First-principles data

formula, symmetry, case, theory, result, lab value
cubic Nb1 O6 Rb2 Ta1, Fm-3m, -, DFT-PBE, V/N 13.5 Å3/atom, -
tetragonal ordered InAs0.5Sb0.5, P-4m2, -, DFT-PBEsol, V/N 24.4 Å3/atom, -
tetragonal ordered EuS0.5Te0.5, P4/mmm, -, DFT-PBE, V/N 30.1 Å3/atom, -
monoclinic Co2 Ir1 Rh1, Cm, +2% uniaxial strain parallel to [010], optB86b-vdW, net magnetization 0.60 Bohr magnetons per atom, -
monoclinic Cl4 Ti1, P2/c, in the ZrCl4 lattice, PBE+D3(BJ), εs 6.7, -
anatase TiO2, I4_1/amd, pressurized to 12 GPa, DFT-HSE06, calculated smallest valence-to-conduction band gap at the same k-point 4.003 eV, "TiO2 (anatase, I41/amd) at ambient pressure: smallest direct gap 3.98 eV (experiment quoted from earlier work)"
trigonal Re1 S1 Se1, P-3m1, -, PBE+D3(BJ), ρ 9.181 g/cm³; average nearest-neighbour interatomic distance 2.434 angstrom; unit-cell parameter a 3.156 angstrom; cell parameter along the c axis 12.46 angstrom; mean distance between the rhenium site and the 6 closest atoms 2.471 angstrom, -
monoclinic O7 Sc1 Si2 Y1, C2, under biaxial strain of +0.75% in the (001) plane, DFT-PBE, unit-cell parameter a 6.801 angstrom; unit cell dimension b 8.842 angstrom; cell parameter along the c axis 4.702 angstrom; ρ 3.628 g/cm³; average nearest-neighbour interatomic distance 1.743 angstrom; smallest first-neighbour distance of scandium 2.134 angstrom, -